Calculations on FeInLa2O6 [R-3] with LDA+U (remark: not the ground state) yield a net moment of 0.5 μB per atom.

With DFT (PBEsol), we obtain for Rh2ZrHfSb2 [R3m] a lowest optical phonon at the zone centre (negative if imaginary) of 97.94 cm⁻¹, a mean electronic relative permittivity of 15.97 and a long-wavelength refractive index (mean over directions) of 3.997.

Calculations on monoclinic nickel tungsten oxide (+2% biaxial strain in the (001) plane) with r2SCAN meta-GGA (remark: not the ground state) yield a volume of 11 Å³ per atom. As measured, unstrained NiWO4 (P2/c) has a volume of 10.65 Å³/atom (diffraction).

With HSE12s, we obtain for monoclinic indium orthotantalate (+0.5% biaxial strain in the (001) plane) (remark: without LO-TO splitting) a top optical phonon of 846 cm⁻¹. In experiments on unstrained InTaO4 (P2/c), the highest zone-centre phonon is 829 cm⁻¹ (powder, Raman scattering).

With Stillinger-Weber (force field), we obtain for Zn5STe4 [R3m] a shear modulus (Hill average) of 26.77 GPa, a Young's modulus (Hill average) of 71.15 GPa, an elastic constant C11 of 115.5 GPa, an elastic constant C12 of 57.04 GPa, an elastic constant C13 of 45.31 GPa and an elastic constant C33 of 101.3 GPa.

With DFT (PBEsol), we obtain for TiGeO4 [I-4m2] a lattice constant a of 3.701 Å, a lattice constant c of 9.687 Å, a density of 4.617 g/cm³, a mean distance to the nearest neighbour of 1.902 Å, a shortest distance from Ti to its first shell of neighbours of 1.923 Å and a longest distance from Ti to its first shell of neighbours of 2.005 Å.

Calculations on In3BN2As2 [Cm] with r2SCAN meta-GGA (remark: without LO-TO splitting) yield a top optical phonon of 862 cm⁻¹.

Calculations on Cd2MnI5Cl [Cm] (+1.5% uniaxial strain along [100]) with PBEsol+DMFT yield a largest lasting moment of a d shell in the paramagnet of 4.870 μB and a largest instantaneous moment of a d shell of 4.883 μB.

With DFT-LDA, we obtain for HfV3N4 [Pmm2] (on the lattice of HfNb3N4) a density of states within about 0.2 eV of the Fermi level of 0.643 states/eV per atom and a largest spin moment on one atom of 0.000 μB.

Calculations on HfMoTiC3 [P3m1] with PET-OMat-S (machine-learned potential) yield a shear modulus (Hill average) of 51.92 GPa, a Young's modulus (Hill average) of 141.1 GPa, an elastic constant C11 of 264.9 GPa, an elastic constant C12 of 186.9 GPa, an elastic constant C13 of 123.4 GPa and an elastic constant C33 of 178.4 GPa.

With DFT-LDA, we obtain for Sc2NiS4 [C2/m] (remark: not the ground state; doubtful: it includes the strain energy of another functional's geometry) an energy of formation of -1.5 eV per atom.

Calculations on RuGa2 [Fddd] (at 6 GPa) with HSE06 hybrid DFT yield a calculated smallest direct gap of 1.598 eV.

Calculations on GaAlIn2SbAs3 [Cm] with DFT (PBEsol) yield a longitudinal speed of sound in a polycrystal of 4.315 km/s, a transverse speed of sound in a polycrystal of 2.388 km/s and an elastic Debye temperature of 264.6 K.

With HISS, we obtain for RuNiSrGe2 [I-4m2] a density of states within about 0.2 eV of the Fermi level of 0.212 states/eV per atom.

With SCAN, we obtain for orthorhombic tungsten monophosphide (+4.5% biaxial strain in the (001) plane) a density of states within about 0.2 eV of the Fermi level of 0.473 states/eV per atom.

Calculations on Si3GeN4 [Pm] with r2SCAN meta-GGA yield a volume of 13 Å³ per atom.

With HSE06 hybrid DFT, we obtain for carborundum (SiC) [P3m1] (+1.5% biaxial strain in the (11-20) plane) (remark: without LO-TO splitting) a top optical phonon of 926 cm⁻¹. In the lab, unstrained SiC (3C (zinc blende), F-43m) shows a highest zone-centre phonon of 797.5 cm⁻¹ (292 K, FTIR reflectance).

With DFT (PBEsol), we obtain for ZnTl2GeS4 [I-42m] a volume of 23 Å³ per atom.

With r2SCAN meta-GGA, we obtain for SnCo2LaSi [I4mm] (on the lattice of LaCo2SiGe) (remark: without LO-TO splitting) a top optical phonon of 426 cm⁻¹.

Calculations on VCu2RbS4 [Ama2] with HISS yield a lowest optical phonon at the zone centre (negative if imaginary) of 39.38 cm⁻¹.

With PET-MAD-S 1.6 (machine-learned potential), we obtain for Al3GaSb3As [Pmm2] (remark: without LO-TO splitting) a top optical phonon of 345 cm⁻¹.

Calculations on SnCd2Se2S2 [Fmm2] with r2SCAN meta-GGA yield a mean electron mass of 0.21 electron masses.

With r2SCAN meta-GGA, we obtain for BiCa [P6_3/mmc] (+0.8% biaxial strain in the (0001) plane) a strain normal to the (0001) plane of -0.203 %.

With HSE06 hybrid DFT, we obtain for GaInLi2Se4 [I-4] an energy of formation of -1.0 eV per atom.

Calculations on Y2O2Te [I4/mmm] with r2SCAN meta-GGA yield a volume of 19 Å³ per atom.

With r2SCAN meta-GGA, we obtain for RuLaNaH6 [F-43m] (+2.25% shear strain between [001] and [110]) a calculated smallest direct gap of 2.808 eV.

With DFT-LDA, we obtain for SnCu2Ca [P4/mmm] (on the lattice of CaPd2Sn) a density of states within about 0.2 eV of the Fermi level of 0.456 states/eV per atom and a mean Fermi velocity of 7.081 10⁵ m/s.

Calculations on GaInAsSb [P3m1] with DFT (PBEsol) yield a volume of 29 Å³ per atom.

Calculations on Ba3B2Hf3O12 [P-62m] with DFT (PBEsol) yield a shear modulus (Hill average) of 48.45 GPa, a Young's modulus (Hill average) of 130.4 GPa, an elastic constant C11 of 241.4 GPa, an elastic constant C12 of 86.05 GPa and an elastic constant C13 of 88.15 GPa.

With r2SCAN meta-GGA, we obtain for SrCa2Ga4 [Immm] (+3.6% biaxial strain in the (001) plane, other dimensions held) a mean distance to the nearest neighbour of 2.879 Å.

Calculations on GaNiFeMn [F-43m] (at 10 GPa) with r2SCAN meta-GGA yield a lowest optical phonon at the zone centre (negative if imaginary) of 239.8 cm⁻¹.

Calculations on MgZnSe2 [R-3m] with HSE06 hybrid DFT yield a calculated smallest direct gap of 1.607 eV.